* Cu7In [Fm-3m]: PET-OMAD-S (machine-learned potential) B<sub>0</sub> 131 GPa
* Cu<sub>3</sub>Co [P4/nmm]: BEEF-vdW (remark: doubtful: it includes the strain energy of another functional's geometry) formation energy from the elements 0.08 eV/atom
* CoGe<sub>2</sub> [Cmce], -1% uniaxial deformation along [100]: CHGNet 0.3.0 (machine-learned potential) atomic volume 14.7 A^3/atom
* Ba<sub>4</sub>As<sub>2</sub>S [Fd-3m]: PET-OMAD-S (machine-learned potential) formation energy from the elements -1.28 eV/atom
* CrB-type NbB: r2SCAN-L computed band-gap energy 0.00 eV; vs lab value: band gap 0 eV (a metal, no gap)
* ordered Hf<sub>0.5</sub>Zr<sub>0.5</sub>Se<sub>1.75</sub>Te<sub>0.25</sub> [Cm], under 1.5 GPa pressure: r2SCAN+D3(BJ) atomic volume 25.0 A^3/atom
* ZrTiCN [P4mm]: SCAN formation energy from the elements -1.48 eV/atom
* ZnCa<sub>2</sub>O<sub>3</sub> [P-3m1]: sX-LDA computed min. direct gap 5.115 eV